Simulation summary

Q: What does EDIP (force field) give for hexagonal diamond silicon (biaxial ε_∥ = +1.5%, (0001) plane) (remark: without LO-TO splitting)?
A: The highest zone-center phonon frequency is 625 cm-1.
In experiments on unstrained Si (4-layer polytype, P63/mmc), the highest zone-centre phonon is 516 cm⁻¹ (powder, Raman at room temperature).

Task: estimate the B1WC result for monoclinic Ca3PI3 (space group Pm) (at the lattice parameters of Cd3PI3).
Answer: calculated smallest direct gap 1.966 eV

Q: What does r2SCAN+D3(BJ) give for monoclinic SiBr2Cl (space group C2/m) (at p = 0.5 GPa)?
A: The volume is 30.5 Å³/atom.

Q: What does r2SCAN give for rocksalt strontium oxide (+2.25% [001] uniaxial strain)?
A: The volume is 17.5 Å³/atom.
In the lab, unstrained SrO (Fm-3m) shows a volume of 14.99 Å³/atom (diffraction).

Q: What does r2SCAN-L give for YCuSn (space group P4/nmm)?
A: The density of states within about 0.2 eV of the Fermi level is 0.299 states/eV per atom.

Task: estimate the r2SCANh result for GeSiO4 (space group Cmmm) (+2% biaxial strain in the (001) plane, other dimensions held).
Answer: calculated smallest direct gap 4.512 eV

Task: estimate the PBEsol result for HfTiCN (space group P2/m).
Answer: mean distance from the Hf site to its 6 nearest neighbours 2.240 Å

Q: What does r2SCAN give for rhombohedral barium titanate (space group R-3) (remark: without LO-TO splitting)?
A: The highest zone-center phonon frequency is 692 cm-1.
In experiments on BaTiO3 (P4mm), the highest zone-centre phonon is 515 cm⁻¹ (single crystal, Raman).

Q: What does r2SCAN give for tetragonal Na2MgZnAs2 (space group P-4m2)?
A: The calculated band gap is 1.10 eV.

Task: estimate the HSE06 result for triclinic InFeF6 (space group P-1).
Answer: lattice constant c 5.599 Å, density 3.948 g/cm³ and mean distance to the nearest neighbour 1.950 Å

Q: What does r2SCAN give for Sn2GeSiO8 (space group Imm2)?
A: The formation energy is -2.01 eV/atom.

Task: estimate the optB86b-vdW result for tetragonal CaIrSn (space group P4/nmm) (+3% biaxial strain parallel to (001), zero out-of-plane strain).
Answer: density of states within about 0.2 eV of the Fermi level 0.636 states/eV per atom

Q: What does r2SCAN give for MgZn3Se4 (space group P-43m)?
A: The calculated smallest direct gap is 2.134 eV.

Task: estimate the HSE06 result for orthorhombic MnCd3O4 (space group Pmmm) (remark: not the ground state; doubtful).
Answer: calculated band gap 0.22 eV

Q: What does r2SCAN give for Zr2CoRh (space group P4/mmm)?
A: The lowest optical phonon at the zone centre (negative if imaginary) is 107.5 cm⁻¹.

Task: estimate the HSE06+D3 result for trigonal selenium (space group P3121) (+0.75% [1-100] uniaxial strain).
Answer: calculated smallest direct gap 2.425 eV
When unstrained Se (P3221) is measured, the smallest direct gap is 1.95 eV (at an unstated temperature).

Q: What does GAM give for spinel magnesium orthosilicate (+3% [111] uniaxial strain, lateral dimensions fixed)?
A: The energy relative to the unstrained cell is 8.867 meV/atom and the uniaxial stress, positive in tension is 9.847 GPa.

Task: estimate the PBEsol result for cubic Mg2CuSn (space group F-43m) (at the lattice parameters of Li2CuSn).
Answer: lowest optical phonon at the zone centre (negative if imaginary) 136.7 cm⁻¹

Q: What does r2SCAN give for tetragonal Cs2Na2SIBr (space group I4mm)?
A: The volume is 40.1 Å³/atom.

Task: estimate the PBEsol result for tetragonal Mg2CdZnTe4 (space group I-42m) (remark: doubtful).
Answer: lattice thermal conductivity along the c axis at 300 K 5.009 W/(m K)

Q: What does SevenNet-l3i5 (machine-learned potential) give for Ba3InO4F (space group I4/mcm)?
A: The elastic constant C44 is 16.19 GPa, the Poisson's ratio (Hill average) is 0.345, the longitudinal speed of sound in a polycrystal is 4.084 km/s, the transverse speed of sound in a polycrystal is 1.986 km/s and the elastic Debye temperature is 248.9 K.

Task: estimate the PBEsol result for monoclinic RbK2TlBr4 (space group P2/m) (biaxial ε_∥ = +3.6%, (001) plane) (remark: without LO-TO splitting).
Answer: highest zone-center phonon frequency 121 cm-1

Q: What does MS1 give for rhombohedral Au3NbS3Te (space group R3m)?
A: The volume is 26.3 Å³/atom.

Task: estimate the MGGAC result for triclinic LuMoO4Br (space group P-1) (+0.8% [001] uniaxial strain).
Answer: calculated band gap 2.72 eV

Task: estimate the r2SCAN result for tetragonal La2IrGaSb (space group P4/mmm) (at the lattice parameters of La2CoGaSb).
Answer: calculated band gap 0.00 eV

Q: What does PBEsol give for Ca3VO4 (space group Cmmm) (remark: not the ground state)?
A: The net magnetic moment is 0.37 μB/atom.

Q: What does PBEsol give for hexagonal WMoTaC3 (space group P-6)?
A: The bulk modulus is 361 GPa.

Task: estimate the HSE06 result for monoclinic TaW2Mo (space group C2/m).
Answer: density of states within about 0.2 eV of the Fermi level 0.290 states/eV per atom and mean Fermi velocity 8.846 10⁵ m/s

Q: What does PBEsol give for hexagonal discandium carbide (space group P63mc)?
A: The resistivity times mean free path, ρλ (along c) is 46.37 10⁻¹⁶ Ω m².

Q: What does r2SCAN give for monoclinic Cu2InGaSe2Te2 (space group C2) (biaxial ε_∥ = +3%, (001) plane)?
A: The energy relative to the unstrained cell is 15.02 meV/atom and the mean in-plane stress, positive in tension is 2.997 GPa.

Task: estimate the LDA result for trigonal Pb5Si2C (space group P3m1) (remark: without LO-TO splitting).
Answer: highest zone-center phonon frequency 862 cm-1

Task: estimate the PBEsol+DMFT result for tetragonal Pt2Pd3 (space group I4/mmm) (biaxial ε_∥ = +0.5%, (110) plane).
Answer: calculated band gap 0.00 eV